Crystal; Symmetry; Functional; Heat of formation [eV/atom]; experiment
Ba3FeSbO7; Cmcm; r2SCAN+U; -2.54; -
Chevrel phase CaMo6S8; -; r²SCAN; -1.03; -
Er2Cu(SO4)2(TeO3)2; P-1; r2SCAN+U; -2.10; -
SmVSb3; Pbcm; GGA-PBEsol; -0.58; -
Cr2(PO4)(P2O7); Cc; HSE; -2.22; -
V3W2; P42/mnm; r²SCAN; 0.00; -
Cu3SbSe4; I-42m; r²SCAN; -0.23; formation enthalpy = -178 kJ/mol (at 298 K, by electromotive force measurements)
ordered ZnTe0.875S0.125; P-42m; r2SCAN+rVV10; -0.57; -
CsAuTe; Pmma; HSE06+D3; -0.71; -
Na2CaI4; Cmmm; r2SCAN+rVV10; -1.63; -
SrPd3P2; C2/m; r²SCAN; -0.82; -
Li2MnH4; Cmmm; r2SCANh; -0.27; -
Zn2BeO3; Imm2; HSE; -1.91; -
Zr5GaSn3; P63/mcm; r²SCAN; -0.72; -
α-beryllium hydride; -; r²SCAN; -0.09; BeH2 (phase not stated): formation enthalpy = -0.0656 eV/atom (298 K)
RuIn3; P42/mnm; r²SCAN; -0.24; -
CdZn2O3; Cmc21; HSE; -1.37; -
Ti3TaGa2N2; P3m1; r²SCAN; -1.18; -
ZnSnAs2; R-3m; r²SCAN; 0.01; ZnSnAs2 (I-42d): formation enthalpy = -58.6 kJ/mol, or -0.152 eV/atom
bismuth antimonide; R3m; r2SCAN+rVV10; -0.01; -
seleninyl fluoride; Pca21; r2SCAN+rVV10; -1.47; -
PmCu; Cmcm; r²SCAN; -0.19; -
InNbO3; R3m; r²SCAN; -2.18; -
Ti3Zn2Al2; I4/mmm; r²SCAN; -0.35; -
CrOF; Pmmn; r2SCAN+U+rVV10; -2.64; -
SrAlSi5O2N7; P1; r²SCAN; -1.75; -
ordered Hf0.75Ti0.25N; R-3m; GGA-PBEsol; -1.87; -
Ba3Sr4O7; C2/m; HSE; -2.65; -
TiAl3-type VPt3; -; r²SCAN; -0.52; formation enthalpy = -110 kJ/mol, or -0.284 eV/atom (direct synthesis calorimetry at 1473 K)
copper(II) sulfide; F-43m; r2SCAN+rVV10; -0.28; CuS (P63/mmc): formation enthalpy = -54 kJ/mol (298 K)
Ni2Rh; I4/mmm; r²SCAN; 0.02; -
potassium tetrasilicate; P63/m; r²SCAN; -2.86; K2Si4O9 (phase not stated): formation enthalpy = -4315.8 kJ/mol, or -2.982 eV/atom (298 K)